Simulation summary

Q: What does G₀W₀@r²SCAN give for tetragonal CaIrSi3 in #107?
A: The G0W0 electron lifetime at 2 eV is 12.3 fs, the electron inelastic mean free path λ at 2 eV in the G0W0 approximation is 9.4 nm, the electron inelastic mean free path λ at 5 eV in the G0W0 approximation is 1.4 nm, the hot-hole lifetime at 2 eV (G0W0) is 7.3 fs and the G0W0 hole inelastic mean free path at 2 eV is 2.9 nm.

Task: estimate the r2SCAN meta-GGA result for monoclinic As7Ge4InRb2 in #8.
Answer: average volume per atom 28.7 A^3/atom

Task: estimate the r2SCAN meta-GGA result for tetragonal BiI2LaO2 in #99 (remark: without LO-TO splitting).
Answer: highest Γ-point phonon frequency 456 cm^-1

In experiments on GdTaO4 (C2/c), the saturation moment per atom is 1.147 μB (powder, saturating magnetisation at 2 K and 9 T).
Task: estimate the r2SCAN meta-GGA result for M-type gadolinium tantalate in #15.
Answer: maximum on-site magnetic moment 6.87 μB, magnetization 0.00 T and lowest energy among non-FM spin configurations, referenced to FM -1 meV per magnetic atom